Calculated properties

crystal  symmetry  system  theory  remark  result  experimental value
AuSr₂  I4/mcm  Li dopant on an Au site, 1 in 8  r2SCAN meta-GGA  -  electronic density of states near the Fermi level (within about 0.4 eV) 0.764 states/eV per atom  -
Cu2Al3  P-3m1  Ge substituting for Cu, 1 in 12  DFT (PBEsol)  doubtful  ΔE_sub 1.68 eV  -
NiLi₂O₆I  R3  Cu dopant on a Ni site, 1 in 4  DFT (PBEsol)  doubtful: the cell isn't fully relaxed  electronic density of states near the Fermi level (within about 0.4 eV) 0.296 states/eV per atom; DOS spin polarization near E_F 57.16 %; total magnetization of the cell 1 Bohr magnetons; maximum site-projected spin moment 0.758 Bohr magnetons  -
MgY3N  Pm-3m  -  optB88-vdW  -  electronic density of states near the Fermi level (within about 0.4 eV) 0.888 states/eV per atom  -
AlGa₄AsSb₄  Cm  -  PET-OMat-S+D3(BJ) (machine-learned potential)  -  mean atomic volume 27.7 Å³/atom  -
Cd₂CaCs₂S₄  C2/m  (010) surface, 6.3 Å film  DFT (PBEsol)  doubtful: the cell's symmetry or starting geometry may have kept it from a lower structure  electron affinity 2.67 eV  -
lutetium orthovanadate  Cmcm  Ta dopant on a vanadium site, 1 in 6  DFT (PBEsol)  -  computed largest eigenvalue gap in the neighborhood of the Fermi level 3.302 eV; computed occupied-unoccupied gap 3.302 eV  undoped LuVO4 (I41/amd): band gap = 3.79 eV (normal-incidence reflectance maximum)
GaCd₂AgS₄  Pmn2₁  -  HSE06 hybrid DFT  -  cell parameter a 8.206 Å; b lattice parameter 6.949 Å; length of lattice vector c 6.642 Å  a = 8.139, b = 6.939, c = 6.601 Å (on the paper's own axes)
AuPtLaSi₂  -  slab cut parallel to the (100) plane, about 11 Å thick (on the ordered crystal's own axes), with Zn for the outermost Au  DFT (PBEsol)  -  work function 4.14 eV  -
Ga₂Al₂N₃P  Pm  -  r2SCAN meta-GGA  -  CBM effective mass 0.22 m₀  -
In₂ZnSc  P4/mmm  neutral In monovacancy, 32-atom cell  r2SCAN meta-GGA  -  average outward displacement of the defect's nearest neighbors -0.061 Å; maximum change in position of a host atom 0.162 Å  -
Rh₂YB₂C  I4/mmm  (100) surface, 3.7 Å film  DFT (PBEsol)  -  surface energy per unit area 2.10 J m⁻²  -